B1WC predicts that PbO [Imm2] (+1.6% biaxial strain in the (001) plane) has a computed smallest direct gap of 2.419 eV. When unstrained PbO (P4/nmm) is measured, the smallest direct gap is 2.84 eV (300 K, optical absorption).

HSE06 predicts that alpha-PbO₂ [Pbcn] (+0.5% uniaxial strain parallel to [100]) has a volume of 13 Å³ per atom. Measurements on unstrained PbO2 (Pbcn) find a volume of 13.49 Å³/atom (diffraction).

PET-OMAD-S (machine-learned potential) gives Mg₂CaNSb [P4/mmm] an enthalpy of formation of -0.8 eV/atom.

r2SCAN+SOC gives TiCrCN [R3m] (external pressure of 7.5 GPa) a computed VBM–CBM gap of 0.0 eV.

PET-MAD-S 1.6 (machine-learned potential) gives HfSiO4 [I41/amd] (+4.5% shear strain between [110] and [001]) an average lattice thermal conductivity at 300 K of 19.23 W/m-K, a basal-plane (⊥ c) lattice thermal conductivity at T = 300 K of 17.76 W/m-K, a lattice contribution to the c-axis thermal conductivity at 300 K of 22.19 W/m-K and an average lattice thermal conductivity of the isotopically pure crystal at 300 K of 19.37 W/m-K. In experiments on unstrained HfSiO4 (I41/amd), the thermal conductivity is 13.3 W/(m K) (polycrystal, 97.6% dense, 303 K, laser flash and hot disk) and the thermal conductivity is 11 W/(m K) (polycrystal, 295 K).

HSE12 gives NiFe₂Si [Imm2] a net magnetic moment μ of 1.5 Bohr magnetons per atom. Experimentally, NiFe2Si (inverse Heusler, Hg2CuTi type, F-43m) has a saturation moment per atom of 1.025 μB (SQUID magnetometry).

PBEsol+DMFT gives In₄AgNi [P4/mmm] a highest long-lived on-site d-electron moment in the paramagnetic (PM) phase of 0.039 μB, a largest instantaneous d-shell magnetic moment of 0.952 μB and a QP mass enhancement of 1.082.

SevenNet-0 (machine-learned potential) gives PdIr₂La₂ [C2/m] a volume of 22 Å³ per atom.

WC predicts that InAgSc [Amm2] has a density of electronic states g(E) within roughly 0.4 eV on either side of the Fermi level of 0.723 states/eV per atom.

PBEsol gives Hf6TaNbAl4 [C2/m] a density of electronic states g(E) within roughly 0.4 eV on either side of the Fermi level of 0.782 states/eV per atom, a GH of 62.82 GPa, a modulus of elasticity (Hill average) of 162.4 GPa, an ω_max(Γ) of the simulation cell of 315.9 1/cm, a Hf₃NbAl₂–Hf₃TaAl₂ mixing energy (P-3m1 endmembers as reference) of -0.164 meV/atom and a Poisson's ratio (Voigt–Reuss–Hill average) of 0.293.

BEEF-vdW gives TaAgTe₃ [Cmcm] a computed VBM–CBM gap of 0.0 eV.

TM gives PtHfS₂Se₂ [C2/m] (remark: doubtful: it includes the strain energy of another functional's geometry) an enthalpy of formation of -0.9 eV/atom.

r2SCAN+rVV10 predicts that Au₂CdF₈ [C2/m] (remark: doubtful) has a computed smallest direct gap of 2.253 eV.

HSE06 gives Pt₃RhHf₂ [P4mm] a lowest zone-centre optic mode frequency (negative when imaginary) of 63.10 1/cm.

r2SCAN gives CaIr₂SiPb [I4mm] a density of electronic states g(E) within roughly 0.2 eV on either side of the Fermi level of 0.272 states/eV per atom.

PBEsol gives ordered In₀.₈Al₀.₂As₀.₈Sb₀.₂ [R3m] a lowest zone-centre optic mode frequency (negative when imaginary) of 27.16 1/cm.

HISS predicts that Cu₂AuNi [R3m] (remark: doubtful) has a volume of 14 Å³ per atom.

optB86b-vdW gives ReLi₂Br₄Cl₂ [P-1] (remark: not the ground state; doubtful) an effective mass of electrons of 1.80 m_0.

MS2 gives ordered Rb₀.₅Na₀.₅SbS₂ [C2] an effective mass of electrons of 0.50 m_0.

PBEsol gives Mn₂YSiP [I4mm] a shear sound speed (polycrystalline) of 3.877 km s⁻¹ and a θD from the mean sound velocity of 526.6 K.

r2SCAN gives LuRb₂SbTe₄ [P2/m] a lowest zone-centre optic mode frequency (negative when imaginary) of 40.88 1/cm, a ⟨ε∞⟩ of 8.132 and a directionally averaged long-wavelength refractive index of 2.852.

r2SCAN-L predicts that Au₂Ag₃Ca [Imm2] has an enthalpy of formation of -0.3 eV/atom.

r2SCAN predicts that InGaAl3N5 [R3m] has a density ρ of 4.806 g cm⁻³, an avg. NN distance rNN of 1.917 Å, a unit-cell parameter a of 3.188 Å, a length of lattice vector c of 39.51 Å and a mean distance between the nitrogen site and the 4 closest atoms of 1.963 Å.

PBEsol predicts that Ru₂MoTi₃ [P4/mmm] has a lowest zone-centre optic mode frequency (negative when imaginary) of 106.0 1/cm.